Calculated properties

Calculations on TlInAl₂Po₄ [I422] with vdW-DF-cx yield a K0 of 27 GPa.
Calculations on Sn₆SSe₅(0 1 0) surface [C2/m] (6.3 Å thin film) with DFT (r2SCAN) yield a WF of 4.29 eV.
Calculations on substitutional Al on the Cd site in Cd₂Sn₂AsSb₃ [C2] (on 1 of 8 sublattice sites) with SOGGA (remark: doubtful) yield a substitutional energy of 0.14 eV.
With TASK, we obtain for ordered PbS₀.₅Se₀.₅(1 1 0) surface [I4₁/amd] (4.2 Å thin film) a calculated band gap of 2.69 eV. As measured, bulk PbS0.5Se0.5 (alloy, Fm-3m) has a band gap of 0.33 eV (300 K).
With v2-sregTM, we obtain for magnesium nickel silicide (Mg₂NiSi) [P6₃/mmc] an electronic density of states near the Fermi level (within about 0.4 eV) of 0.304 states/eV per atom.
With DFT-PBEsol, we obtain for BaCaScTaO₆ [F4̄3m] (remark: doubtful: the cell and its end members may not have kept one structure) an excess enthalpy over a mechanical mixture of Fm3̄m Ba₂ScTaO₆ and Fm3̄m Ca₂ScTaO₆ of 10.26 meV/atom.
With optB88-vdW, we obtain for silver gold indium telluride (AgAuIn₂Te₈) [P1̄] an electronic density of states near the Fermi level (within about 0.4 eV) of 0.423 states/eV per atom.
With PBEsol+SOC, we obtain for intermetallic CeNiBi [F4̄3m] a net magnetic moment μ of 0.27 Bohr magnetons per atom.
With DFT-PBEsol, we obtain for a neutral missing Al atom in intermetallic CaPt₃Al₂ [P6/mmm] (simulation box of 36 atoms) an electronic density of states near the Fermi level (within about 0.4 eV) of 0.348 states/eV per atom.
Calculations on a (100) surface slab of intermetallic YNi₂Zn₄ (film thickness ~10 Å, plane indexed on the ordered lattice, Hg replacing the outermost Zn atoms) with hybrid DFT (HSE06) (remark: doubtful) yield an electronic density of states near the Fermi level (within about 0.2 eV) of 0.442 states/eV per atom.
Calculations on the (10-10) surface of PdNi2 [P-3m1] (9.0 Å film) with DFT (r2SCAN) yield an electronic density of states near the Fermi level (within about 0.2 eV) of 0.913 states/eV per atom, a spin polarization ratio near the Fermi energy of -64.06 % and a maximum site-projected spin moment of 1.124 μB.
With PET-MAD-S 1.6 (machine-learned potential), we obtain for MgTi2C [R-3m] a formation enthalpy of -0.59 eV atom⁻¹.
Calculations on a neutral missing S atom (site 2 of 3) in WSn₃S₄Se₄ [Cm] (simulation box of 24 atoms) with DFT (r2SCAN) (remark: doubtful: the result may have an error that comes from the set-up or the analysis) yield a mean outward relaxation of the nearest neighbours around the defect of 0.685 Å.
With hybrid DFT (HSE06), we obtain for intermetallic TiV₆Mn₂(1 0 0) surface [C2/m] (13.2 Å thin film) a WF of 3.93 eV.
With hybrid DFT (HSE06), we obtain for the (0 0 1) face of hafnium(IV) nitride (Hf₃N₄) [C2/m] (10.8 Å thin film) an electron affinity of 3.18 eV.
With SOGGA11-X, we obtain for substitutional Ge on the Sb site (7-fold site) in BaSbH [P1] (on 1 of 12 sublattice sites) (remark: doubtful) a calculated largest energy gap near the Fermi level of 1.678 eV and a calculated E_gap (HOMO-LUMO) of 1.678 eV.
Calculations on the (101̄0) face of cesium hexachloroplumbate(IV) (Cs₂PbCl₆) [P3̄m1] (12.6 Å thin film) with N12 yield an E_surf of 0.04 J/m2.
With PET-OMat-S (machine-learned potential), we obtain for Mo3W5N8 [C2/m] a transverse wave speed cT in a polycrystalline solid of 3.911 km/s and an elastic Debye temperature θD of 597.5 K.
Calculations on vanadium molybdenum nitride (VMoN₂) [P6̄m2] with r2SCAN+SOC yield an electronic density of states near the Fermi level (within about 0.4 eV) of 0.448 states/eV per atom.
With DFT (r2SCAN), we obtain for a neutral Ga-on-Te antisite (next to 6 Ga) in In₂Ga₂STe₃ [R3m] (simulation box of 32 atoms) a mean outward relaxation of the nearest neighbours around the defect of -0.287 Å and a displacement d_max of the most displaced host atom of 0.474 Å.
With DFT (r2SCAN), we obtain for Tl2HfSe3 [P21/m] an average volume per atom of 28.7 A^3/atom. When it is measured, the volume is 27.78 Å³/atom (296 K, diffraction).
With DFT (r2SCAN), we obtain for a neutral Se interstitial in Hf3Sn2Se5Te5 [P1] (30-atom cell, from the pure elements) (remark: doubtful: it includes the strain energy of another functional's geometry) a formation enthalpy of 0.78 eV.
With SevenNet-0 (machine-learned potential), we obtain for Ag substituting for Cu in Hf2CuAs4 [P-4m2] (1 in 4) a substitutional energy of 0.40 eV.
Calculations on a neutral interstitial H atom in ZnSb₂Te [R3m] (simulation box of 28 atoms) with r2SCAN+D3(BJ) yield a displacement d_max of the most displaced host atom of 0.547 Å.